Calculated properties

TaOF3 in #87
functional: HSE
calculated band gap Eg: 5.8 eV

Zr3CoZn2 in #123
functional: r²SCAN
calculated band gap Eg: 0.0 eV

RbTlTe2 in #82
functional: r2SCAN+rVV10
calculated band gap Eg: 0.3 eV

SrLa4Bi4Te in #139
functional: r²SCAN
calculated band gap Eg: 0.0 eV

RbSrCl3 in R-3
functional: r2SCAN+rVV10
calculated band gap Eg: 5.8 eV

Li2FeO3 in Cc
functional: PBE+U
calculated band gap Eg: 0.7 eV

CaZnAs2 in #44
functional: r2SCAN+rVV10
calculated band gap Eg: 0.0 eV

CsNdMgTe3 in #63
functional: GGA-PBE
remark: 4f levels left out
calculated band gap Eg: 1.7 eV

Zn(IO3)2 in #4
functional: HSE
calculated band gap Eg: 4.7 eV
measured: optical gap 3.9 eV (at room temperature, by optical absorption)

Mn2Zn2As2Te in #119
functional: HSE
calculated band gap Eg: 1.2 eV

Cs3AgSe2 in R-3c
functional: r²SCAN
calculated band gap Eg: 2.2 eV

ordered Rb0.5K1.5O in #132
functional: HSE
calculated band gap Eg: 3.0 eV